First-principles data

We ran vdW-DF-cx on Zr2HfCN2 (I4/mmm) and found that its near-Fermi-level density of states (DOS, window half-width ≈ 0.2 eV) is 0.256 states/eV per atom.
We ran DFT-r2SCAN on L12 LaPd$_3$ (Pm$\bar{3}$m) and found that its bulk resistivity at room temperature is 7.5 μΩ-cm.
When Nb4CN3 (P4/mmm) is calculated with DFT-PBEsol, the density is 8.308 g/cm³, the average distance from each atom to its closest neighbor is 2.191 angstrom, the unit cell dimension a is 3.108 angstrom, the unit cell dimension c is 8.808 angstrom and the mean distance between the niobium site and the 6 closest atoms is 2.199 angstrom.
We ran DFT-PBE on hcp Re (P63/mmc) (-3% biaxial strain in the (10-10) plane) and found that its near-Fermi-level density of states (DOS, window half-width ≈ 0.2 eV) is 0.895 states/eV per atom, its strain energy per atom is 58.65 meV per atom and its direction-averaged in-plane stress σ$_{ip}$ (positive for tension) is -21.80 GPa.
We ran rev-vdW-DF2 on 2H-MoSSe (+1% biaxial strain in the (0001) plane) and found that its perpendicular strain ε$_⊥$ along the (0001) normal is -0.421 %.
We ran DFT-PBE on SnSiO$_4$ (Cmmm) (on the lattice of SnGeO4) and found that its CBM effective mass is 0.21 m_e.
When LuBi$_2$O$_4$I (P4/mmm) is calculated with DFT-r2SCAN, the cell volume per atom is 18.2 Å³/atom. In the lab, it shows a volume of 17.89 Å³/atom (diffraction).
We ran DFT-PBEsol on Al$_4$SbAs$_3$ (I$\bar{4}$2m) and found that its ΔH$_f$ is -0.34 eV per atom.
We ran DFT-PBE on rock salt lanthanum monosulphide (Fm$\bar{3}$m) (-1.6% biaxial strain in the (001) plane) and found that its near-Fermi-level density of states (DOS, window half-width ≈ 0.2 eV) is 0.566 states/eV per atom, its average Fermi velocity is 6.947 10⁵ m/s, its free-carrier plasma energy averaged over all directions is 5.800 eV, its Drude plasma frequency for light polarized in the basal plane is 5.862 eV, its c-axis Drude plasma frequency is 5.673 eV and its direction-averaged ρλ is 11.07 10⁻¹⁶ Ω m².
When IrAl$_3$ (P6$_3$/mmc) (-1.5% biaxial strain in the (0001) plane) is calculated with r2SCAN+SOC, the near-Fermi-level density of states (DOS, window half-width ≈ 0.2 eV) is 0.205 states/eV per atom, the strain energy per atom is 9.968 meV per atom and the direction-averaged in-plane stress σ$_{ip}$ (positive for tension) is -7.236 GPa.
When K4ICl3 (Pm-3m) is calculated with r2SCAN+D4, the B$_0$ is 17 GPa.
We ran PET-OMat-S (machine-learned potential) on CsCl-type IrAl (-1.5% biaxial strain in the (001) plane, other dimensions held) (remark: without LO-TO splitting) and found that its highest Γ-point phonon frequency is 301 cm⁻¹.